Calculated properties

| crystal | symmetry | case | method | result | measured |
|---|---|---|---|---|---|
| LaGaSiO | P4/nmm | - | r2SCAN | net magnetization 0.00 μB per atom | - |
| NaCa3Ag2P3 | Amm2, orthorhombic | - | r2SCAN | net magnetization 0.00 μB per atom | - |
| KTa(BO3)2 | R-3, rhombohedral | temperature: 300 | r2SCAN | fractional four-phonon contribution to the inverse lifetime of heat-carrying phonons at room temperature from Boltzmann transport theory at the r2SCAN level 20 %; Λ50 at room temperature (phonon BTE, r2SCAN) 12.1 nm | - |
| Tl2ThCl6 | P-3m1, trigonal | - | r²SCAN+rVV10 | net magnetization 0.00 μB per atom | - |
| Ba3H2TeI2 | I4mm, tetragonal | - | r2SCAN | atomic volume 35.0 Å^3/atom | - |
| Li6B2H | P-6m2, hexagonal | - | PBE | net magnetization 0.00 μB per atom | - |
| PdMo2O7 | P1, triclinic | - | the Bethe-Salpeter equation (on r²SCAN's bands) | lowest singlet exciton binding energy from the Bethe–Salpeter equation 1.644 eV; energy of the first bright exciton relative to the lowest singlet exciton 394 meV; total oscillator strength per unit volume of the lowest-energy bright exciton 0.13 per nm³; lowest bright exciton oscillator strength for optimally polarised light 0.4 per nm³; singlet–triplet exchange splitting of the lowest exciton 404.5 meV | - |
| SbOI | P4/nmm, tetragonal | - | HSE06 | calculated smallest direct gap 2.28 eV | - |
| PbHgBr3 | C2/m, monoclinic | - | optB86b-vdW | atomic volume 34.3 Å^3/atom | - |
| orthorhombic InS | Pnnm, orthorhombic | - | r2SCAN | average hole effective mass (r2SCAN) 0.41 m_e; electron density-of-states effective mass 0.48 m_e; m*e along the lightest axis 0.16 m_e; electron effective mass in the heaviest direction 0.44 m_e; splitting between the lowest and next conduction bands at the conduction band minimum 1.02 eV; valence-band DOS effective mass 0.67 m_e | electron mass 0.4 m_e (orthorhombic) |
| CdBrF | Pnma, orthorhombic | - | r²SCAN+D3 | atomic volume 21.7 Å^3/atom | - |
| AlTa2N3 | P63/mmc, hexagonal | - | r2SCAN | mass per unit volume 12.08 g/cm³; formation energy ΔEcp relative to the most competing phases 79 meV/atom; E_coh 7.02 eV atom⁻¹; density of states at the Fermi level 0.01 per eV per atom | - |
| MgZnGe2O6 | R3, rhombohedral | - | HSE06 | calculated smallest direct gap 5.18 eV; mass per unit volume 5.62 g/cm³; formation energy ΔEcp relative to the most competing phases 23 meV/atom | - |
| NiHgIn4 | Cmmm, orthorhombic | no spin | r2SCAN | atomic volume 23.5 Å^3/atom | - |
| Mg5HgTl3Al | P4mm, tetragonal | - | PBE | atomic volume 23.4 Å^3/atom | - |
| ScAlB4 | P6/mmm, hexagonal | - | r2SCAN | ρ(300 K) 7.7 μΩ·cm | - |
| RuBr2F | Immm, orthorhombic | - | r²SCAN+rVV10 | width of the transparency window above the lowest plasmon 1.06 eV; width of the energy window where the principal components of Re ε differ in sign 0.80 eV; chroma √(a*² + b*²) 4; lightness in CIE L*a*b* colour space 52; color coordinate a* -2; CIELAB b* 3 | - |
| YbSn3 | Pm-3m, cubic | - | r2SCAN | mass per unit volume 8.56 g/cm³; formation energy ΔEcp relative to the most competing phases -13 meV/atom; E_coh 3.37 eV atom⁻¹ | - |
| GaAsH2Cl2 | Imm2, orthorhombic | - | the Bethe-Salpeter equation (on r²SCAN's bands) | lowest singlet exciton binding energy from the Bethe–Salpeter equation 0.888 eV; energy of the first bright exciton relative to the lowest singlet exciton 0.000 meV; total oscillator strength per unit volume of the lowest-energy bright exciton 5.43 per nm³; lowest bright exciton oscillator strength for optimally polarised light 16.3 per nm³; singlet–triplet exchange splitting of the lowest exciton 204.2 meV | - |
| monoclinic Cd3TeO6 | - | - | r²SCAN+rVV10 | maximum eigenvalue of the hole effective-mass tensor 3.06 m_e; splitting between the top two valence bands at the VBM 0.05 eV; minimum CB to CB+1 separation ΔE_min around the CBM 3.14 eV; minimum splitting between the top two valence bands near the VBM 0.00 eV; absolute CBM offset between spin channels 0.00 eV; magnitude of the exchange splitting of the valence band edge 0.00 eV | - |
| CuGe2P2 | I-4, tetragonal | - | PBEsol | mass per unit volume 4.64 g/cm³; density of states at the Fermi level 0.48 per eV per atom | - |
| Sn3W8Se19 | P3, trigonal | - | r2SCAN | net magnetization 0.00 μB per atom | - |
| ZrAsTe | P4/nmm | - | r²SCAN+rVV10 | width of the energy window where the principal components of Re ε differ in sign 0.46 eV; chroma √(a*² + b*²) 4; lightness in CIE L*a*b* colour space 76; color coordinate a* -1; CIELAB b* 4; minimum plasma energy over polarizations 1.48 eV | - |
| PbSn4SiO4(PO4)2 | Cc, monoclinic | - | r²SCAN+rVV10 | incompressibility 20 GPa | - |
| HgTaS2 | P-6m2, hexagonal | - | vdW-DF-cx | calculated E_gap 0.00 eV | - |
| CaPtAl | Cmcm, orthorhombic | - | r2SCAN | E_f -0.97 eV atom⁻¹ | - |
| Al2PBr3 | P21/m, monoclinic | - | HSE06 | calculated smallest direct gap 3.04 eV | - |
| LiTiN3 | C2/m, monoclinic | - | r²SCAN+D4 | calculated smallest direct gap 1.72 eV | - |
| beta-SnSe | Cmcm, orthorhombic | - | r²SCAN+rVV10 | mass per unit volume 6.21 g/cm³; formation energy ΔEcp relative to the most competing phases 20 meV/atom; E_coh 3.54 eV atom⁻¹ | SnSe (Pnma): density 6.18 g/cm³ (theoretical (fully dense) density), cohesive energy 619 kJ/mol, or 3.21 eV per atom (heats of formation) |
| Yb2InSn2 | P4bm, tetragonal | - | r2SCAN | modulus of elasticity in shear 28.3 GPa; Young's modulus (Y) 70.9 GPa | - |
| Rb3Sb2Br9 | P-3m1, trigonal | - | HSE06 | calculated smallest direct gap 2.33 eV | optical gap 2.48 eV (at an unstated temperature) |
| K2SnTe5 | I4/mcm | - | HSE06 | calculated E_gap 1.04 eV | - |